{"compound": "SrGa3Al4", "space_group": "P4/mmm, No. 123", "method": "PET-OMat-S (machine-learned potential)", "volume [Å³/atom]": 20.8}
{"compound": "CrFeCoSi", "space_group": "F-43m, No. 216", "method": "PBEsol", "volume [Å³/atom]": 10.7}
{"compound": "MnSn", "space_group": "P213, No. 198", "method": "PET-OMat-S (machine-learned potential)", "volume [Å³/atom]": 18.1}
{"compound": "Cu3Au-type VPt3", "system": "-1.5% uniaxial strain along [001]", "method": "GAM", "volume [Å³/atom]": 15.1, "experiment": "unstrained VPt3 (Pm-3m): volume 14.49 Å³/atom (diffraction)"}
{"compound": "YGe2", "space_group": "I4/mmm, No. 139", "method": "HSE03", "volume [Å³/atom]": 23.2}
{"compound": "ordered Cd0.25Hg0.25Zn0.5Te", "space_group": "I-4, No. 82", "method": "Stillinger-Weber (force field)", "volume [Å³/atom]": 31.0}
{"compound": "YCo3B2", "space_group": "P6/mmm, No. 191", "system": "at 5 GPa", "method": "PET-OMat-S (machine-learned potential)", "volume [Å³/atom]": 10.6, "experiment": "YCo3B2 (P6/mmm) at ambient pressure: volume 11.01 Å³/atom (diffraction)"}
{"compound": "CsLiHgF6", "space_group": "P3m1", "method": "PBEsol", "remark": "doubtful: two programs disagree under PBEsol", "volume [Å³/atom]": 19.5}
{"compound": "K3RbCdAs2", "space_group": "R3m, No. 160", "method": "PBEsol", "volume [Å³/atom]": 38.5}
{"compound": "ordered Ba0.5Sr0.5AuP", "space_group": "Imm2, No. 44", "method": "PBEsol", "volume [Å³/atom]": 23.7}
{"compound": "ordered AlAs0.4Sb0.6", "space_group": "R-3m, No. 166", "system": "-3% biaxial strain in the (11-20) plane", "method": "optB86b-vdW", "volume [Å³/atom]": 20.9}
{"compound": "CaRh3GaGe", "space_group": "P-6m2, No. 187", "method": "LDA", "volume [Å³/atom]": 16.5}